Crystal & Space group & Case & Theory & Remark & Result & observed \\
\hline
GaLiPtTi & F-43m, cubic & - & r²SCAN & - & lattice constant a 6.095 Å; density 9.374 g/cm³; mean distance to the nearest neighbour 2.639 Å & - \\
Pt2Ga & P63/mmc & - & HSE & - & lowest optical phonon at the zone centre (negative if imaginary) 18.44 cm⁻¹ & - \\
ClCu$_{3}$I$_{2}$ & Imm2, orthorhombic & - & HSE & - & theoretical band gap 2.46 eV & - \\
η-AuSn$_{4}$ & Ccce, orthorhombic & +1% uniaxial strain parallel to [010] & r²SCAN & - & volume 25.6 Å³ per atom & unstrained AuSn4 (Aea2): volume 24.84 Å³/atom (diffraction) \\
TaV$_{2}$ & Cmmm, orthorhombic & -0.8% uniaxial strain parallel to [100] & PBEsol+DMFT & - & largest lasting moment of a d shell in the paramagnet 0.435 μB; largest instantaneous moment of a d shell 1.931 μB; mass enhancement of the quasiparticles 1.300 & - \\
BiLiO$_{2}$ & P2$_{1}$/m, monoclinic & - & r²SCAN+D3(BJ) & - & formation energy -1.65 eV per atom & - \\
Mn2FePb3 & Cmmm & - & r²SCAN & doubtful & formation energy 0.15 eV per atom & - \\
AgAl$_{2}$CuTe$_{4}$ & I-4, tetragonal & - & mBEEF & - & formation energy -0.46 eV per atom & - \\